rVV10 run on C₂₄H₁₂F₆ [P-1] finished: lattice constant a = 9.236 Å, lattice constant b = 9.802 Å, lattice constant c = 9.984 Å, density = 1.612 g/cm³, mean distance to the nearest neighbour = 1.209 Å; vs experiment: a = 9.624, b = 9.777, c = 10.267 Å (single crystal, 293 K, single-crystal X-ray diffraction, on the paper's own axes)